DFT results

According to HSE06@PBE, KLaTe2 (potassium lanthanum telluride) (R-3m) has a computed lowest direct band-gap energy E_dir of 2.824 eV.
According to HSE06@PBE, Al2As2InP (P3m1) has a computed lowest direct band-gap energy E_dir of 1.704 eV.
At the revPBE level, ordered Ga0.5Al0.5N (R-3m) (on the lattice of InAlN2) shows a computed lowest direct band-gap energy E_dir of 1.662 eV.
As measured, unstrained SiC (3C, F-43m) has a smallest direct gap of 6.0 eV (298 K). According to mBJ, 3C-silicon carbide (F-43m) (+2% uniaxial strain along [001]) has a computed lowest direct band-gap energy E_dir of 5.487 eV.
At the HSEsol level, ordered Sc0.5Ga0.5N (P-4m2) (on the lattice of ScAlN2) shows a computed lowest direct band-gap energy E_dir of 4.265 eV.
Experimentally, unstrained LiGaO2 (orthorhombic, Pna21) has a band gap of 5.6 eV. At the r2SCAN+rVV10 level, lithium gallate (I41/amd) (on the lattice of LiInO2) shows a computed lowest direct band-gap energy E_dir of 2.760 eV.
In the lab, BP (F-43m) shows a smallest direct gap of 4.25 eV (film, photo- and electroreflectance). According to DFT (PBEsol), zinc-blende boron phosphide (F-43m) has a computed lowest direct band-gap energy E_dir of 3.377 eV.
As measured, CdF2 (Fm-3m) has a smallest direct gap of 8.4 eV. According to HSE06@PBE, fluorite cadmium fluoride has a computed lowest direct band-gap energy E_dir of 5.624 eV.
According to GW (G0W0@LDA), brucite MgH2O2 (P-3m1) (+1% biaxial strain in the (0001) plane) has a computed lowest direct band-gap energy E_dir of 7.506 eV.
At the DFT-LDA level, antiperovskite Ca3NSb shows a computed lowest direct band-gap energy E_dir of 0.204 eV.
According to HSE06@PBE, YGaN2 (yttrium gallium nitride) (P3m1) (-0.75% biaxial strain in the (11-20) plane) has a computed lowest direct band-gap energy E_dir of 2.201 eV.
At the WC level, ordered YSc0.5Ga0.5N2 (R-3m) shows a computed lowest direct band-gap energy E_dir of 1.354 eV.
At the MS2 level, layered LiO2Rh (R-3m) (-3% biaxial strain in the (0001) plane) shows a computed lowest direct band-gap energy E_dir of 2.257 eV.
Experiment gives unstrained CaF2 (Fm-3m) a smallest direct gap of 12.1 eV (far-UV reflectance). According to PBE+D3(BJ), cubic calcium fluoride (+4.5% biaxial strain in the (001) plane) has a computed lowest direct band-gap energy E_dir of 6.883 eV.
According to DFT-LDA, ordered In0.25Ga0.25Al0.5N (I-42m) has a computed lowest direct band-gap energy E_dir of 1.915 eV.
According to GW (G0W0@PBE), CaCN2 (R-3m) has a computed lowest direct band-gap energy E_dir of 6.130 eV.
When KF (Fm-3m) is measured, the band gap is 11.0 eV (rock-salt, approximate). According to DFT (PBEsol), KF (Fm-3m) has a computed lowest direct band-gap energy E_dir of 6.187 eV.
At the DFT-LDA level, KYSe2 (potassium yttrium selenide) (R-3m) (on the lattice of KYS2) shows a computed lowest direct band-gap energy E_dir of 2.128 eV.
According to GW (G0W0@PBE), ordered Sc0.5Al0.5N (R-3m) has a computed lowest direct band-gap energy E_dir of 3.849 eV.
At the GW (G0W0@PBE) level, ordered Mg0.5Hg0.5S (P-4m2) (+2% biaxial strain in the (001) plane, other dimensions held) shows a computed lowest direct band-gap energy E_dir of 1.852 eV.
Experiment gives AlP (F-43m) a smallest direct gap of 3.56 eV (300 K). According to DFT (PBEsol), zinc-blende AlP (F-43m) has a computed lowest direct band-gap energy E_dir of 3.133 eV.
Experiment gives CdSe (F-43m) a band gap of 1.7 eV (sphalerite, 300 K, direct). At the GLLB-SC level, zinc-blende cadmium selenide (F-43m) shows a computed lowest direct band-gap energy E_dir of 1.455 eV.
When BAs (zinc blende, F-43m) at ambient pressure is measured, the smallest direct gap is 4.12 eV (300 K, spectroscopic ellipsometry). According to DFT-LDA, cubic boron arsenide (F-43m) (at 6 GPa) has a computed lowest direct band-gap energy E_dir of 3.393 eV.
At the HSE06 hybrid DFT level, In2AlN3 (indium aluminum nitride) (P-3m1) shows a computed lowest direct band-gap energy E_dir of 2.375 eV.
At the DFT (PBE) level, antifluorite potassium telluride (-2% biaxial strain in the (001) plane) shows a computed lowest direct band-gap energy E_dir of 2.287 eV.
According to GW (G0W0@PBE), AlB3N4 (P-43m) (+2.25% shear strain between [110] and [001]) has a computed lowest direct band-gap energy E_dir of 4.992 eV.
Experimentally, CdCl2 (R-3m) at ambient pressure has a band gap of 6.4 eV (single crystal, near-normal-incidence reflectance). According to HSE06@PBE, cadmium chloride (R-3m) (at 1.5 GPa) has a computed lowest direct band-gap energy E_dir of 4.893 eV.
Experiment gives unstrained AlN (wurtzite, P63mc) a band gap of 6.2 eV (300 K, direct). At the HSE06 hybrid DFT level, aluminum nitride (+1% uniaxial strain along [11-20]) shows a computed lowest direct band-gap energy E_dir of 5.463 eV.
Experimentally, AlAs (F-43m) has a smallest direct gap of 3.02 eV (at room temperature). At the r2SCANh level, wurtzite aluminum arsenide (P63mc) shows a computed lowest direct band-gap energy E_dir of 2.765 eV.
Experiment gives PtS (P42/mmc) an optical gap of 0.8 eV (298 K). At the LAK level, platinum(II) sulfide (P42/mmc) shows a computed lowest direct band-gap energy E_dir of 1.009 eV.
At the HSE06@PBE level, layered hexagonal MgMoN2 (at 8 GPa) shows a computed lowest direct band-gap energy E_dir of 2.332 eV.
At the DFT-LDA level, fluorite-type mercuric fluoride (on the lattice of CdF2) shows a computed lowest direct band-gap energy E_dir of 0.550 eV.